Experimentally, unstrained S (Fddd) has a band gap of 2.65 eV (298 K). Within HSE03, sulfur (P2_1/c, monoclinic) ((100) biaxial strain, ε = -1.2%) is found to have a calculated band gap of 3.0 eV.
FeHfBC (P4/nmm, tetragonal) was studied in MS2 (remark: not the ground state), where its total magnetic moment per atom equals 0.3 μ_B/atom.
FeZn2Al3Ga3 (P-62m) was studied in DFT (LDA), where its mean density of states in a window of roughly ±0.2 eV centred on E_F equals 0.460 states/eV per atom.
Within PBE+U, Gd6CoPt7 (R-3) is found to have a volume per atom of 21 Å^3/atom.
C5H4I2OS2 (C2/c, monoclinic) was studied in DD-r2SCANH+SOC, where its calculated direct band gap equals 3.679 eV.
Rb6OSe2 (P-3m1, trigonal) was studied in MVS, where its effective mass of electrons equals 0.36 m_0.
Within DFT-PBEsol, Nb3CrC2N2 (P3m1, trigonal) is found to have a volume per atom of 10 Å^3/atom.
Within DFT-r2SCAN, ordered EuLaSb0.75As0.25 (Amm2, orthorhombic) is found to have a total magnetic moment per atom of 2.5 μ_B/atom.
CdSnZn2O4 (P2/m) (on the lattice of MgSnZn2O4) was studied in DFT-PBEsol, where its calculated band gap equals 0.1 eV.
La326 (I4/mmm, tetragonal) ((001) biaxial strain, ε = +1.2%) was studied in DFT-r2SCAN, where its (001) out-of-plane strain equals -0.776 %.
ordered ZrTaSi0.25Ge0.75 (Pm, monoclinic) was studied in PET-OMAD-S (machine-learned potential), where its arithmetic mean of the Voigt and Reuss shear moduli equals 79.86 GPa, its VRH-averaged elastic modulus E equals 203.3 GPa, its ν_VRH equals 0.273, its aggregate compressional wave velocity V_P equals 4.982 km/s, its v_t (polycrystal) equals 2.783 km/s and its θ_D^el equals 352.5 K.
Within MACE-MPA-0+D3(BJ) (machine-learned potential), MnCdSe2 (Cm, monoclinic) is found to have a K_0 of 44 GPa.
In the lab, C2H6O2S (Cmcm) shows a formation enthalpy of -449.8 kJ/mol (quoted from NIST WebBook). C2H6O2S (Cmcm, orthorhombic) was studied in r2SCAN+D3(BJ), where its E_f equals -0.5 eV/atom.
Within DFT (LDA), potassium niobate (P4mm, tetragonal) (remark: doubtful) is found to have a reciprocal of the direction-averaged inverse hole effective mass of 1.380 m_0.
Ga2Au2Ni3 (R-3m, rhombohedral) was studied in DFT-HSE06, where its K_0 equals 139 GPa.
Within DFT-r2SCAN, ScGeIO6 (P312) (remark: doubtful: the cell's symmetry or starting geometry may have kept it from a lower structure) is found to have a volume per atom of 13 Å^3/atom.
Within optB88-vdW, palmierite-type Nb2Ba3O8 (R-3m, rhombohedral) (remark: doubtful: it includes the strain energy of another functional's geometry) is found to have an E_f of -3.3 eV/atom.
Within PET-MAD-S 1.6 (machine-learned potential), YScAu2Sn2 (P3m1) is found to have an E_f of -0.8 eV/atom.
Within DFT-r2SCAN, ordered BaGeAs0.5P1.5 (C2, monoclinic) (+0.8% uniaxial deformation along [001]) is found to have a volume per atom of 27 Å^3/atom.
AlTi4C2Se (P-6m2, hexagonal) was studied in DFT-r2SCAN, where its volume per atom equals 14 Å^3/atom.
Experimentally, TaO2 (I41/a) has a volume of 11.31 Å³/atom (diffraction). Within DFT-r2SCAN, rutile-type tantalum dioxide is found to have a volume per atom of 12 Å^3/atom.
Within DFT-HSE06, InFeHf2 (P4/mmm, tetragonal) is found to have a mean density of states in a window of roughly ±0.2 eV centred on E_F of 0.343 states/eV per atom, an electron spin polarization in an energy window around E_F of 25.11 % and a largest on-site spin moment of 1.979 μB.
IrRuMoO6 (P3m1, trigonal) ((0001) biaxial strain, ε = -2.4%) was studied in DFT-r2SCAN, where its mean density of states in a window of roughly ±0.2 eV centred on E_F equals 0.365 states/eV per atom, its electron spin polarization in an energy window around E_F equals 6.07 %, its largest on-site spin moment equals 1.752 μB, its total energy per atom referenced to zero strain equals 18.09 meV per atom and its mean in-plane stress (negative in compression) equals -10.41 GPa.
Experimentally, Kr (solid, Fm-3m) has a band gap of 11.6 eV (single crystal). krypton (R-3m, rhombohedral) was studied in DD-r2SCANH, where its calculated direct band gap equals 12.18 eV.
TaMo3Se6Te2 (Cm) (+2% uniaxial strain along [100], other dimensions held) was studied in rev-vdW-DF2, where its mean density of states in a window of roughly ±0.4 eV centred on E_F equals 0.391 states/eV per atom.
Within DFT-PBEsol, Ge3SiC (Ima2, orthorhombic) is found to have a volume per atom of 18 Å^3/atom.
Nb2HfP (Cmcm, orthorhombic) was studied in MACE-MPA-0 (machine-learned potential), where its E_f equals -0.8 eV/atom.
Within DFT-r2SCAN, Si2GeC3 (Cm, monoclinic) (ε_biax = +1.6% in the (100) plane, all other strains zero) (remark: doubtful) is found to have a total energy per atom referenced to zero strain of 9.666 meV per atom.
Within DFT-r2SCAN, HgLiCsF6 (P-31m, trigonal) is found to have an E_f of -1.8 eV/atom.
Within DFT-PBEsol, Sn4PdNiFe2Ta4 (I-4, tetragonal) is found to have a reciprocal of the direction-averaged inverse hole effective mass of 1.310 m_0, an arithmetic mean of the Voigt and Reuss shear moduli of 81.24 GPa, a VRH-averaged elastic modulus E of 210.9 GPa, a C11 of 290.9 GPa and a C12 of 115.0 GPa.
Within DFT-PBEsol, Pb3Se4 (C2/m) is found to have a volume per atom of 29 Å^3/atom.
Within DFT-r2SCAN, GaCa2NaO4 (I-42m, tetragonal) (remark: doubtful) is found to have a reciprocal of the direction-averaged inverse hole effective mass of 3.579 m_0.